[PBE] CaGa4O7 (C2/c), -2% biaxial strain in the (001) plane: volume = 13.7 Å³ per atom [measured: unstrained CaGa4O7 (C2/c): volume 13.36 Å³/atom (diffraction)]
[SevenNet-0 (machine-learned potential)] ThCo2H2 (P6/mmm): volume = 11.7 Å³ per atom
[SCAN] SnBi (Fm-3m): volume = 31.0 Å³ per atom
[PET-OMAD-S (machine-learned potential)] WSe3 (P6/mmm): volume = 31.5 Å³ per atom
[r2SCAN] pyrochlore AgTaO3 (Fd-3m): volume = 14.1 Å³ per atom [measured: AgTaO3 (R3c): volume 12.10 Å³/atom (diffraction)]
[PBE+D3(BJ)] Sb2STe2 (R3m), at 6 GPa: volume = 25.7 Å³ per atom
[PBE] Ag5InSn2 (Pmm2): volume = 20.6 Å³ per atom
[PBEsol] BaSrHf2O6 (P4/mmm), -0.5% biaxial strain in the (001) plane: volume = 14.0 Å³ per atom
[PBE+U] Pb2MnNiO5 (Ima2): volume = 14.3 Å³ per atom
[PBE] CoNiC2O6 (R-3), -1.6% biaxial strain in the (10-10) plane: volume = 9.2 Å³ per atom
[PBEsol] Co3Ni2Cu3Al8 (Pmm2), at 10 GPa: volume = 11.3 Å³ per atom
[MS2] InGaNSb (Pmm2): volume = 20.6 Å³ per atom